Calculated properties

Formula & Space group & Case & Method & Remark & Calculated band gap [eV] & experiment \\
\hline
tetradymite-type Bi2Te2Se & R-3m & -1.5% uniaxial strain along [1-100] & r2SCAN+D4 & - & 0.54 & unstrained Bi2Te2Se (kawazulite, rhombohedral tetradymite-type, R-3m): band gap = 0.3 eV (single crystal, 295 K, infrared reflectance with Kramers-Kronig analysis) \\
CaO$_{2}$ & I4/mmm & - & HSE & - & 5.07 & - \\
orthorhombic tridymite (SiO$_{2}$) & C222$_{1}$ & [001]–[100] shear strain: +3.6% & r²SCAN & - & 6.31 & unstrained SiO2 (hexagonal, P3121): band gap = 8.9 eV (direct) \\
GaB$_{2}$As$_{3}$ & Imm2 & in the unit cell of GaB$_{2}$P$_{3}$ & HSE & - & 0.75 & - \\
NiCuAl & Imma & at 6 gigapascals & HSEsol & - & 0.00 & - \\
Mn$_{3}$Pd$_{5}$ & P4/mmm & spin polarization neglected & r²SCAN & - & 0.00 & - \\
Sc$_{2}$MoO$_{6}$ & I$\bar{4}$2m & - & HSE & - & 4.66 & - \\
hexagonal La$_{2}$O$_{3}$ & P$\bar{3}$m1 & [11$\bar{2}$0]–[1$\bar{1}$00] shear strain: +5.4% & HSE & - & 5.23 & unstrained La2O3 (P-3m1): band gap = 5.5 eV (optical edge) \\
Mg2SiS4 & P-3m1 & -2% uniaxial strain along [11-20] & HSE & - & 3.35 & - \\
LaYCu2Si2 & P-3m1 & - & HISS & - & 0.00 & - \\
γ′-TiCo$_{3}$ & - & uniaxial strain ∥ [111]: +1.6% & r²SCAN & doubtful & 0.00 & - \\
Ge$_{2}$HCl$_{5}$ & P2$_{1}$/c & - & DD-RSH-CAM & - & 7.40 & - \\
C$_{14}$H$_{24}$N$_{2}$NiO$_{15}$P$_{4}$ & C2/c & +2% (001) biaxial strain & HSE & - & 4.03 & - \\
La$_{2}$SiO$_{5}$ & C2/c & +1.5% (001) biaxial strain & HSE12s & - & 5.77 & La2SiO5 (P21/c): optical gap = 4.94 eV (undoped, indirect Tauc plot, diffuse reflectance) \\
CsAgC2 & P42/mmc & - & GW (G0W0 from r2SCAN) & - & 4.23 & - \\
AuInGeS$_{4}$ & I$\bar{4}$ & - & HSE & - & 2.13 & - \\